AgInTe2O8 in C2/m, +3% biaxial strain in the (001) plane, other dimensions held by PBEsol (remark: without LO-TO splitting) → highest Γ-point phonon frequency 778 cm^-1
InGaAsBi in #115, in the InGaAsSb lattice by PBEsol (remark: without LO-TO splitting) → highest Γ-point phonon frequency 231 cm^-1
GeBi2Te4 in #166, under uniaxial strain of -2.4% in the [1-100] direction by r2SCAN+rVV10 (remark: without LO-TO splitting) → highest Γ-point phonon frequency 156 cm^-1; vs experiment: unstrained GeBi2Te4 (R-3m): highest zone-centre phonon 152 cm⁻¹ (single crystal, 300 K, Raman scattering)
KMg4PAs2 in #123 by PET-MAD-S 1.6+D3(BJ) (machine-learned potential) (remark: without LO-TO splitting) → highest Γ-point phonon frequency 329 cm^-1
SiGe4C in I-4m2, at 3 GPa by r2SCAN (remark: without LO-TO splitting) → highest Γ-point phonon frequency 559 cm^-1
Cu2CdSiS4 in Pmn21, +1.5% uniaxial strain along [010], other dimensions held by r2SCAN (remark: without LO-TO splitting) → highest Γ-point phonon frequency 510 cm^-1
carbon disulfide (CS2) in #64, pressure: 1.5 GPa by r2SCAN+D3(BJ) (remark: without LO-TO splitting) → highest Γ-point phonon frequency 1577 cm^-1; vs experiment: CS2 (Cmce) at ambient pressure: highest zone-centre phonon 1530 cm⁻¹ (ATR infrared)
barium tin sulfide BaSnS3 in #12 by PBEsol (remark: without LO-TO splitting) → highest Γ-point phonon frequency 337 cm^-1
strontium silver palladium silicide SrAgPdSi2 in #119 by SevenNet-l3i5 (machine-learned potential) (remark: without LO-TO splitting) → highest Γ-point phonon frequency 368 cm^-1
VRh2Ni intermetallic in #123, in the TiRh2Ni lattice by r2SCAN (remark: doubtful; without LO-TO splitting) → highest Γ-point phonon frequency 229 cm^-1
Ca2AgZn3 in R-3m by PBEsol (remark: without LO-TO splitting) → highest Γ-point phonon frequency 203 cm^-1
Ag5Pt in Cmmm by SevenNet-0 (machine-learned potential) (remark: without LO-TO splitting) → highest Γ-point phonon frequency 159 cm^-1